crystal & space group & system & method & remark & result & experimental value \\
\hline
rutile VO2 & P42/mnm & (100) surface, 4.6 Å film & DFT (LDA) & doubtful: it includes the strain energy of another functional's geometry & specific surface energy 1.3 J m-2 & - \\
PbSn2SSe2 & P3m1 & Bi substituting for Sn (next to 3 S and 3 Se), 12.5% Bi & DFT (r2SCAN) & - & lattice constant a 4.276 Å; mean dopant-site bond length (CN = 6) 2.964 Å & - \\
wurtzite gallium phosphide(10$\bar{1}$0) surface & - & 6.7-Å-thick slab & PBE+D3(BJ)+SOC & - & theoretical direct band gap 1.661 eV & GaP (P63mc): band gap 2.19 eV (nanostructure, film, 10 K, photoluminescence excitation) \\
LaY$_{3}$N$_{4}$ & Cmmm & neutral lanthanum vacancy, cell size N$_{atoms}$ = 32 & DFT-PBEsol & - & mean outward NN displacement Δr around the defect 0.161 Å; largest atomic shift in the host crystal 0.179 Å & - \\
ferroelectric LiNbO3 & R3c & (11-20) surface, 10.4 Å film & DFT (LDA) & doubtful: it includes the strain energy of another functional's geometry & specific surface energy 1.5 J m-2 & - \\
GeSnO$_{4}$(0 1 0) surface & Cmmm & 6.6-Å-thick slab & HSE06@PBE & - & EA 6.4 eV & - \\
Ag$_{2}$NiSn & Pmn2$_{1}$ & - & SevenNet-l3i5 (machine-learned potential) & - & B$_{0}$ 104 GPa & - \\
chalcopyrite-type CuPN$_{2}$(1 1 0) surface & - & 6.2-Å-thick slab & DFT (LDA) & - & EA 4.4 eV & - \\
Li$_{4}$Zn$_{4}$As$_{3}$P & P$\bar{4}$3m & - & DFT-PBEsol & - & B$_{0}$ 63 GPa & - \\
GeSi$_{4}$C$_{4}$Sn & P3m1 & phosphorus on the carbon site (site 1 of 4), 1/12 substitution & GFN1-xTB (tight binding) & - & electronic density of states near the Fermi level (within about 0.4 eV) 0.116 states/eV per atom & - \\
Pt$_{2}$Si$_{3}$C$_{3}$Sn$_{2}$ & P3m1 & boron on the carbon site (next to 1 Si), 1/12 substitution & MACE-MPA-0 (machine-learned potential) & - & energy of substitution 0.5 eV & - \\
Pt2Ni3 & C2/m & (001) surface, 8.3 Å film & PET-OMat-S (machine-learned potential) & - & specific surface energy 2.1 J m-2 & - \\
Al$_{5}$PAs$_{4}$(0 1 0) surface & Cm & 6.0-Å-thick slab & HSE06@PBE & - & EA 4.9 eV & - \\
IrRhAl$_{2}$(1 1 0) surface & P4/mmm & 8.4-Å-thick slab & optB88-vdW & - & electronic density of states near the Fermi level (within about 0.2 eV) 0.432 states/eV per atom & - \\
GeSi$_{3}$ & R3 & bismuth on the germanium site (site 2 of 3), 1/6 substitution & DFT-PBE & doubtful: it includes the strain energy of another functional's geometry & energy of substitution 1.5 eV & - \\
Na$_{3}$LiH$_{4}$ & Pm$\bar{3}$m & - & DFT-PBEsol & - & reciprocal of the direction-averaged inverse hole effective mass 0.959 m_0; G$_{H}$ 23.68 GPa; Young's modulus E in the Hill approximation 55.02 GPa; highest Gamma-point phonon wavenumber of the calculated cell 913.9 cm-1 & - \\